Calculated properties

Compound	Symmetry	System	Theory	Remark	Result	observed
scandium cobalt iridium boride (ScCoIr2B2)	No. 66	-2% (010) biaxial strain	GAM	-	D(E) averaged from about 0.4 eV below to about 0.4 eV above EF 0.459 states/eV per atom; elastic strain energy 14.19 meV atom⁻¹; average in-plane stress (tensile positive) -9.541 GPa	-
intermetallic Sc3CoIn2	No. 123	-2.4% (110) biaxial strain	BEEF-vdW	-	near-EF spin polarization -2.91 %; maximum site-projected spin moment 1.074 μB; average in-plane stress (tensile positive) -3.932 GPa	-
intermetallic Nb4Ir	No. 87	-	HISS	-	second-order elastic constant C33 333.2 GPa; second-order elastic constant C44 62.66 GPa; Hill-averaged Poisson ratio 0.347; isotropic aggregate VP 5.526 km/s; shear sound speed (polycrystalline) 2.677 km/s; θD from the mean sound velocity 349.2 K	-
magnesium bismuth oxide (MgBi2O6)	No. 136	+1% (001) biaxial strain	r2SCAN+SOC	-	volume 13 Å³/atom	-
cesium iridium selenide (CsIrSe2)	No. 164	fixed CsIrS2 cell	DFT-PBEsol	doubtful	mean electronic dielectric constant ε∞ 11.28; directionally averaged long-wavelength refractive index 3.358	-
ScTaB2	Amm2	-	RPA@r2SCAN	-	ΔEf -0.7 eV/atom	-
intermetallic VRu3	No. 221	-	DFT-HSE06	-	second-order elastic constant C44 207.4 GPa; Hill-averaged Poisson ratio 0.279; isotropic aggregate VP 6.989 km/s; shear sound speed (polycrystalline) 3.868 km/s; θD from the mean sound velocity 543.1 K	-
intermetallic Mg4AuCu	No. 97	-	DFT (LDA)	-	volume 18 Å³/atom	-
Sc3S4	I4/mmm	-1.6% biaxial strain in the (100) plane	DFT-r2SCAN	-	volume 19 Å³/atom	-
copper zinc bromide (Cu2ZnBr4)	No. 121	-	r2SCAN+D3(BJ)	without LO-TO splitting	ω_max(Γ) 211 cm⁻¹	-
PbCdSnTe3	P3m1	-	DFT-PBEsol	-	B0 49 GPa	-
magnesium lead tin selenide (MgPb3Sn2Se6)	No. 156	shear strain of +3.6% between the [11-20] and [1-100] directions	HISS	doubtful: the cells may differ in a second way, such as a distortion that only some of them made, so their differences needn't come from the stated change	computed Eg 0.3 eV	-
lanthanum telluride (LaTe2)	No. 12	-0.75% strain applied along the [100] axis	DFT-HSE06	-	computed Eg 1.0 eV	-
gallium aluminum phosphide (GaAl2P3)	No. 156	-	DFT-r2SCAN	-	volume 20 Å³/atom	-
intermetallic TiTa2Nb5	No. 139	-	PET-OMat-S (machine-learned potential)	-	Hill-averaged shear modulus GH 19.25 GPa; Young's modulus E in the Hill approximation 55.59 GPa; second-order elastic constant C11 209.3 GPa; second-order elastic constant C12 140.0 GPa; second-order elastic constant C13 141.6 GPa; second-order elastic constant C33 210.1 GPa	-
ordered WSi0.5Ge0.5	No. 65	-	OFR2	-	ΔEf 0.4 eV/atom	-
CsHI2	No. 140	-	sX-LDA	-	electron effective mass m* 0.64 mₑ	-
BaScAgS2Te	Cmcm	-	DFT-HSE06	-	computed Eg 1.1 eV	-
SbSeCl	C2/m	+1% biaxial strain in the (100) plane	rVV10	-	volume 28 Å³/atom	-
SrCa2Se3	P-3m1	-	DFT-PBEsol	without LO-TO splitting	ω_max(Γ) 250 cm⁻¹	-
sodium barium arsenide (Na4BaAs2)	No. 166	-	vdW-DF-cx	-	B0 27 GPa	-
gadolinium gallium oxide (Gd3GaO6)	No. 8	-	DFT-HSE06	-	computed Eg 4.2 eV	-
m-ZrO2	-	-3.6% strain applied along the [010] axis	DFT-HSE06	-	computed lowest direct bandgap 5.600 eV	unstrained ZrO2 (monoclinic, P21/c): smallest direct gap 5.3 eV (electron energy loss spectroscopy)
intermetallic HfGaAl2	No. 123	-	PET-OMat-S (machine-learned potential)	-	volume 17 Å³/atom	-
ordered Rb0.5K0.5ZnSb	No. 164	-	DFT-PBEsol	-	electron effective mass m* 0.05 mₑ	-
intermetallic Ti2CoNi3Al6	No. 107	-	DFT-PBEsol	-	computed Eg 0.0 eV	-
silver oxide (Ag4O3)	No. 141	-	HISS	-	volume 16 Å³/atom	-
intermetallic TiNbVBi	No. 139	+1% (100) biaxial strain	DFT-r2SCAN	-	D(E) averaged from about 0.2 eV below to about 0.2 eV above EF 0.707 states/eV per atom; elastic strain energy 2.503 meV atom⁻¹; average in-plane stress (tensile positive) 2.219 GPa	-
cesium lanthanum bismuth telluride (Cs2LaBiTe4)	No. 10	-	DFT-PBEsol	-	B0 27 GPa	-
intermetallic V2MoCr	No. 216	+3% (001) biaxial strain	DFT-HSE06	-	computed Eg 0.0 eV	-
ordered Hg0.75Cd0.25Se0.5Te0.5	No. 160	fixed Hg3ZnSe2Te2 cell	DFT-r2SCAN	-	avg. NN distance rNN 2.674 Å; mean Cd-site bond distance (CN = 4) 2.694 Å	-
B2NP	No. 115	+1.2% (110) biaxial strain	DFT-r2SCAN	-	lattice constant a 2.914 Å; c lattice constant 8.262 Å; mass per unit volume 3.153 g/cm^3; avg. NN distance rNN 1.762 Å; shortest B–neighbor distance in the first coordination shell 1.686 Å; distance from boron to the furthest atom in its first coordination sphere 1.899 Å	-